First-principles data

| compound | space group | system | theory | remark | result | experiment |
|---|---|---|---|---|---|---|
| CaCuP2Pd | I-4m2 | - | r²SCAN+SOC | - | volume 16.0 Å³ per atom | - |
| hexagonal La2O3 | P-3m1 | +0.75% uniaxial strain along [1-100] | HSE06 | - | calculated band gap 5.25 eV | unstrained La2O3 (P-3m1): band gap 6.0 eV (indirect, approximate) |
| Rb4SeTe | P4/mmm | - | mTASK | - | calculated smallest direct gap 5.336 eV | - |
| B6Ni5Pt | Cm | - | r2SCAN | - | density 8.328 g/cm³; mean distance to the nearest neighbour 1.911 Å; lattice constant a 4.853 Å; lattice constant b 8.405 Å; lattice constant c 5.646 Å; β of the conventional cell 106.6 ° | - |
| ordered Zr0.5Ti1.5C | Pm | - | PET-OMat-S (machine-learned potential) | - | energy of formation -0.64 eV per atom | - |
| Cu2Si | Immm | - | LDA | - | volume 11.6 Å³ per atom | - |
| Ir2RhTa3Zr6 | Cmmm | +2.25% biaxial strain parallel to (100) | HSE06 | - | calculated band gap 0.00 eV | - |
| AuBiOSe | Cmme | - | LDA | - | elastic Debye temperature 208.6 K | - |
| Co2LaMn | R-3m | - | PBEsol | - | energy of formation 0.05 eV per atom | - |
| Ir3Sc4 | R-3m | - | PBEsol | - | elastic constant C33 191.3 GPa; elastic constant C44 61.96 GPa; Poisson's ratio (Hill average) 0.329; longitudinal speed of sound in a polycrystal 4.623 km/s; transverse speed of sound in a polycrystal 2.334 km/s; elastic Debye temperature 296.4 K | - |
| Cd2Mg2SeTe5Zn2 | C2 | - | PBEsol | - | energy of formation -0.57 eV per atom | - |
| ZrRuAg2 | I4/mmm | - | SevenNet-l3i5 (machine-learned potential) | - | energy of formation -0.02 eV per atom | - |
| Al4PtSi | R-3m | - | PET-OMat-S (machine-learned potential) | - | lowest optical phonon at the zone centre (negative if imaginary) 93.67 cm⁻¹ | - |
| TiAl3-type InPd3 | - | P = 5 GPa | r2SCAN | - | density of states within about 0.2 eV of the Fermi level 0.358 states/eV per atom; mean Fermi velocity 7.322 10⁵ m/s | - |
| barium zirconium trisulfide | R-3c | - | vdW-DF-C09 | - | energy of formation -2.19 eV per atom | - |
| YAuAgAl | F-43m | - | r²SCAN-L | - | volume 19.7 Å³ per atom | - |
| CuScSe2 | P4/mmm | - | PET-OMat-S (machine-learned potential) | - | energy of formation -0.94 eV per atom | - |
| Ga6InP7 | R3m | - | PBEsol | - | lowest optical phonon at the zone centre (negative if imaginary) 39.91 cm⁻¹ | - |
| W4CuGa | I422 | - | LDA | without LO-TO splitting | top optical phonon 334 cm⁻¹ | - |
| Co2FeGa | P4/mmm | - | PBEsol | - | longitudinal speed of sound in a polycrystal 6.046 km/s; transverse speed of sound in a polycrystal 3.158 km/s; elastic Debye temperature 469.6 K | - |
| AlLa2OSr | P4/mmm | - | MACE-MPA-0 (machine-learned potential) | without LO-TO splitting | top optical phonon 260 cm⁻¹ | - |
| ordered Mg0.5Hg0.5Se0.25S0.75 | Pm | - | PET-OMAD-S (machine-learned potential) | - | bulk modulus 54 GPa | - |
| H5InK2 | P4/mmm | - | r²SCAN+D3(BJ) | - | lowest optical phonon at the zone centre (negative if imaginary) 72.64 cm⁻¹; mean electronic relative permittivity 3.201; long-wavelength refractive index (mean over directions) 1.789 | - |
| TaTiZn4 | P4/mmm | - | HSE06 | - | bulk modulus 116 GPa | - |
| AgAsCu2Te4 | I-42m | -1.6% biaxial strain parallel to (001) | r2SCAN | - | volume 27.7 Å³ per atom | - |
| N2YZr | P4/mmm | - | HSE06 | - | calculated band gap 0.00 eV | - |
| O7Si2TaZr | C2 | - | LDA | doubtful: a missing or small moment may come from starting with too little spin, or none | density of states within about 0.4 eV of the Fermi level 0.256 states/eV per atom | - |
| ordered Sc0.25In0.5Al0.25N | R3m | +1% biaxial strain parallel to (0001) | PET-MAD-S 1.6+D3(BJ) (machine-learned potential) | - | volume 11.2 Å³ per atom | - |
| A15 PtV3 | Pm-3n | - | LDA | - | volume 13.2 Å³ per atom | volume 13.89 Å³/atom (diffraction) |
| CoPdNi2 | R3m | -1.2% biaxial strain in the (0001) plane | LDA | - | calculated band gap 0.00 eV | - |
| Pd3W | P6_3/mmc | - | MACE-MPA-0 (machine-learned potential) | without LO-TO splitting | top optical phonon 230 cm⁻¹ | - |
| IrRhY2 | Fm-3m | - | r²SCAN+D3(BJ)-ATM | - | energy of formation -0.91 eV per atom | - |